DFT results

* Sc$_2$Ti$_3$N$_4$ (P$\bar{3}$m1, no. 164), -1% biaxial strain in the (0001) plane: DFT (r2SCAN) electronic DOS in a window of about ±0.2 eV centered on the Fermi energy 0.414 states/eV per atom, energy difference ΔE with respect to the unstrained lattice 3.902 meV per atom, average in-plane stress (tensile positive) -5.141 GPa
* C$_2$N$_2$Se$_3$ (Pnma, no. 62), at 2 GPa: r2SCAN+D4 effective mass of electrons 0.63 m_0
* Cs$_2$TlPO$_4$ (Imm2, no. 44): DFT (PBEsol) (remark: doubtful) hole effective mass m$_h$* harmonically averaged over directions 2.548 m_0
* KIn$_2$TiCl$_6$ (R3, no. 146): DFT (PBEsol) net spin moment 0.10 μ_B/atom
* PtSnSe3 (C2/m), on the lattice of PdSnSe3: hybrid DFT (HSE06) calculated energy band gap 1.58 eV
* NaBa2O6Br (Fm-3m): MACE-MPA-0 (machine-learned potential) shear modulus (VRH average) 39.58 GPa, E$_{Hill}$ 100.0 GPa, single-crystal elastic constant C11 119.5 GPa, single-crystal elastic constant C12 46.04 GPa, single-crystal elastic constant C44 41.61 GPa, Poisson's ratio (Voigt–Reuss–Hill average) 0.264
* Ag$_3$P$_{11}$ (Cm, no. 8): r2SCANh calculated E$_g$^dir 1.914 eV, median optical transition energy 4.822 eV
* hexagonal mercuric oxide, +2% uniaxial strain along [11-20]: rev-vdW-DF2 (remark: doubtful) hole effective mass m$_h$* harmonically averaged over directions 1.625 m_0
* Mg2GeO4 (C2/m): rigid-ion Morse (force field) (remark: without LO-TO splitting) ω$_{max}$(Γ) 842 1/cm; vs experimental value: Mg2GeO4 (Fd-3m): highest zone-centre phonon = 777 cm⁻¹ (powder, Raman)
* LaPdCuLi (R3m): DFT (PBEsol) volume 19.4 Å^3/atom
* Li$_2$BaSnSTeSe$_2$ (Cm, no. 8): DFT (r2SCAN) calculated E$_g$^dir 1.769 eV
* Sr3Cu2Fe2O5S2 (I4/mmm), -2% biaxial strain in the (001) plane: DFT (r2SCAN) net spin moment 0.63 μ_B/atom
* Rb$_4$KNaLi$_2$Te$_4$ (I$\bar{4}$2m, no. 121), on the lattice of Rb4NaAgLi2Te4: hybrid DFT (HSE06) calculated energy band gap 3.13 eV
* TiRuPtAl (I-4m2): DFT (r2SCAN) enthalpy of formation -0.99 eV atom⁻¹
* Zr$_2$CoNiSi$_2$ (C2/m, no. 12), +0.75% uniaxial strain along [100]: DFT (r2SCAN) electronic DOS in a window of about ±0.2 eV centered on the Fermi energy 0.543 states/eV per atom, energy difference ΔE with respect to the unstrained lattice 0.764 meV per atom, uniaxial stress (tension positive) 2.122 GPa
* Y3Si (Pm-3m): DFT (PBEsol) electronic DOS in a window of about ±0.4 eV centered on the Fermi energy 1.087 states/eV per atom